According to PBEsol, In2GaAlO6 [P-6m2] (+1.5% uniaxial strain along [0001]) has a low-frequency dielectric constant of 11.7.
According to HSE06+D3(BJ)-ATM, LaSc₂RuO₆ [R3, #146] (+2.25% shear deformation between [0001] and [11̄00]) has a magnetization M of 0.10 μB/atom.
According to PBE, cubic PbVO₃ (pressure: 12 GPa) (remark: doubtful) has a maximum atom-resolved spin moment of 0.323 Bohr magnetons.
According to r2SCAN, Zr₃Al₃C₅ [P6₃/mmc, #194] (-4.5% biaxial strain in (101̄0), no Poisson relaxation) has an electronic DOS in a window of about ±0.4 eV centered on the Fermi energy of 0.082 states/eV per atom, a strain energy of 87.12 meV/atom and an average in-plane normal stress (+ tensile, − compressive) of -28.01 GPa.
At the r2SCAN level, Hf₄S₂Se₃Te₃ [P3m1, #156] (in the unit cell of Ti₄S₂Se₃Te₃) shows an electronic DOS in a window of about ±0.4 eV centered on the Fermi energy of 0.412 states/eV per atom.
At the r2SCAN level, ThTi₂O₆ [C2/c, #15] (ε = +1% along [010], all other strain components zero) shows a strain energy of 1.021 meV/atom and a uniaxial stress (tension positive) of 2.665 GPa.
At the PBE+D3 level, Cs₂SnGeI₆ [P4/mmm, #123] (pressure: 1.5 GPa) shows an average volume per atom of 43.4 Å³ per atom.
According to PBEsol, NbTaV₂Si₄ [Pmmm, #47] (pressure: 4 GPa) has a calculated band gap of 0.00 eV.
At the r2SCAN level, YScInN₃ [I4mm, #107] ((100)-plane biaxial strain: -1%) shows a mh* (harmonic average over directions) of 0.417 m_e, a strain energy of 3.212 meV/atom and an average in-plane normal stress (+ tensile, − compressive) of -4.032 GPa.
Experiment gives Li (P63/mmc) a density of 0.544 g/cm³ (hcp, 78 K, X-ray diffraction) and a = 3.111 Å (β (A3, hcp), below 78 K). According to PBE, hcp Li [P63/mmc] has a theoretical density of 0.572 g/cm^3, an average nearest-neighbor distance of 3.029 Å, a cell parameter a of 3.029 Å, a lattice constant c of 5.071 Å and a mean distance between the lithium site and the 12 closest atoms of 3.055 Å.
At the PBEsol level, rock-salt YAs [Fm-3m] (-2.25% uniaxial strain along [001]) (remark: without LO-TO splitting) shows a highest-frequency Γ mode without LO–TO splitting of 220 cm^-1.
At the PBEsol level, Ta3CN2 [Imm2] shows a calculated band gap of 0.00 eV.
According to PBE, Pb₆S₅Se [P3̄m1, #164] ((0001)-plane biaxial strain: +1.5%) has a mh* (harmonic average over directions) of 0.154 m_e, a strain energy of 2.881 meV/atom and an average in-plane normal stress (+ tensile, − compressive) of 1.126 GPa.
At the MACE-MPA-0 (machine-learned potential) level, Nb₂W₃C₂N₃ [P6̄m2, #187] (remark: without LO-TO splitting) shows a highest-frequency Γ mode without LO–TO splitting of 469 cm^-1.
Experiment gives unstrained NbP (tetragonal, I41md) a density of 6.5 g/cm³ (298 K). At the PBEsol level, NbP [P-6m2] (+1.5% biaxial strain in the (0001) plane) shows a cell parameter a of 3.340 Å, a lattice constant c of 3.283 Å, a theoretical density of 6.484 g/cm^3, an average nearest-neighbor distance of 2.533 Å, a shortest P nearest-neighbour distance of 2.533 Å and a largest P–ligand distance in the first coordination shell of 2.533 Å.
At the PBE level, HfSeTe [P6̄m2, #187] (in the unit cell of MoSeTe) shows an electronic DOS in a window of about ±0.2 eV centered on the Fermi energy of 0.675 states/eV per atom.
At the PBE level, Tl₂Ga₂SeTe₃ [Fmm2, #42] shows a cell parameter a of 6.825 Å, a unit cell dimension b of 12.06 Å, a lattice constant c of 12.17 Å, a theoretical density of 6.696 g/cm^3 and an average nearest-neighbor distance of 2.787 Å.
According to PBE, ZrNiGe2 [Pmn21] (+0.5% biaxial strain in the (001) plane) has an average volume per atom of 16.7 Å³ per atom.
According to PET-OMat-S (machine-learned potential), CuCo₂AlO₄ [C2/m, #12] has an average volume per atom of 10.1 Å³ per atom.
According to PBE, ordered MgSe₀.₂₅Te₀.₇₅ [P4mm, #99] has a calculated band gap of 1.80 eV.
According to PBE, PbSiGe₆ [Amm2, #38] (ε = +1.6% along [010], all other strain components zero) (remark: doubtful: the k-mesh, or the interpolation on it, may be too coarse) has an electronic DOS in a window of about ±0.2 eV centered on the Fermi energy of 0.098 states/eV per atom.
According to PET-OMAD-S (machine-learned potential), AuAg₂Bi₂ [Cmce, #64] has an average volume per atom of 22.5 Å³ per atom.
According to PBE, Ba2YCu5S6 [C2/m] has an average volume per atom of 20.6 Å³ per atom.
At the PET-MAD-S 1.6 (machine-learned potential) level, Ti₃Mo₃Si₄ [Amm2, #38] shows a bulk modulus of 178 GPa.
According to SevenNet-l3i5 (machine-learned potential), ordered NiGe₀.₅Si₀.₅ [Pmc2₁, #26] ((001)-plane biaxial strain: +1.5%) has an average volume per atom of 12.9 Å³ per atom.
At the PBEsol level, InGa5N6 [P31m] (+1% biaxial strain in the (10-10) plane) shows a lattice constant c of 5.317 Å, a theoretical density of 6.244 g/cm^3, an average nearest-neighbor distance of 1.967 Å, a shortest Ga nearest-neighbour distance of 1.931 Å, a largest Ga–ligand distance in the first coordination shell of 1.985 Å and a lattice strain perpendicular to the (101̄0) planes of -0.652 %.
At the MACE-MPA-0 (machine-learned potential) level, In2TeS [Fmmm] (-1% biaxial strain in the (001) plane) shows an average volume per atom of 30.8 Å³ per atom.
In the lab, unstrained Sr2FeO3F (P4/nmm) shows a volume of 14.05 Å³/atom (293 K, diffraction). According to MACE-MPA-0 (machine-learned potential), Sr2FeO3F [P4/nmm] (-0.5% biaxial strain in the (001) plane) has an average volume per atom of 14.5 Å³ per atom.
At the PBE+D3(BJ) level, LiSbF₂Br₂ [Pmn2₁, #31] shows a calculated band gap of 2.76 eV.
At the GFN1-xTB (tight binding) level, a nanosheet of ordered WS₀.₅Se₁.₅ (both in-plane lattice constants changed by -0.5%) shows a strain energy of 0.741 meV/atom and a mean normal membrane stress (tension positive) of -0.708 N/m.
At the PET-OMat-S (machine-learned potential) level, TaNbCo6Al4 [Pmm2] (remark: without LO-TO splitting) shows a highest-frequency Γ mode without LO–TO splitting of 353 cm^-1.
At the PBE level, NaNiSe₂ [C2/c, #15] (+2% biaxial strain in (001), no Poisson relaxation) shows an electronic DOS in a window of about ±0.2 eV centered on the Fermi energy of 0.815 states/eV per atom, a strain energy of 3.826 meV/atom and an average in-plane normal stress (+ tensile, − compressive) of 1.250 GPa.